First-principles data

Ag₂HfGeO₅ [#14] by r²SCAN => cell volume per atom 14 Å³/atom
ScRu₃Ge [#11] by r²SCAN => cell volume per atom 15 Å³/atom
Nb7Ge3 [P63/mmc] by r²SCAN => cell volume per atom 18 Å³/atom
Ge2TaO6 [Pc] by r²SCAN => cell volume per atom 14 Å³/atom
Ge₂Te₃ [#162] by r2SCAN+rVV10 => cell volume per atom 34 Å³/atom
Sr3WTe5 [Pm] by r²SCAN => cell volume per atom 34 Å³/atom
orthorhombic perovskite yttrium scandate by r²SCAN => cell volume per atom 12 Å³/atom
lanthanum monofluoride [#84] by r²SCAN => cell volume per atom 22 Å³/atom
FeCo₂Pt₃ [#65] by r²SCAN => cell volume per atom 14 Å³/atom
Ni₂WAl [#221] by r²SCAN => cell volume per atom 12 Å³/atom
niobium diarsenide [#12] by r²SCAN => cell volume per atom 18 Å³/atom [measured: volume = 18.01 Å³/atom (295 K, diffraction)]
Bi2FeO5 [P4212] by r2SCAN+U => cell volume per atom 13 Å³/atom
BiSi₂O₄ [#155] by r2SCAN+rVV10 => cell volume per atom 18 Å³/atom
RuAl2Sn4 [I4/mmm] by r²SCAN => cell volume per atom 22 Å³/atom
Nb₁₂MnIr₃ [#202] by r²SCAN => cell volume per atom 17 Å³/atom
BaTaAg [#164] by r²SCAN => cell volume per atom 33 Å³/atom
Bi₂NiO₅ [#2] by r2SCAN+U+rVV10 => cell volume per atom 13 Å³/atom
Li₅BiO [#33] by r²SCAN => cell volume per atom 15 Å³/atom
CuRu₂OI₆ [#13] by r2SCAN+rVV10 => cell volume per atom 29 Å³/atom
Fe₂GaMoO₆ [#146] by r2SCAN+U => cell volume per atom 11 Å³/atom
HfO(NO3)2 [Pbcn] by r2SCAN+rVV10 => cell volume per atom 12 Å³/atom
Ga2HfO5 [Pnnm] by r²SCAN => cell volume per atom 14 Å³/atom
GeTaS₄ [#156] by r2SCAN+rVV10 => cell volume per atom 20 Å³/atom
TiTa₂Mn [#216] by r²SCAN => cell volume per atom 17 Å³/atom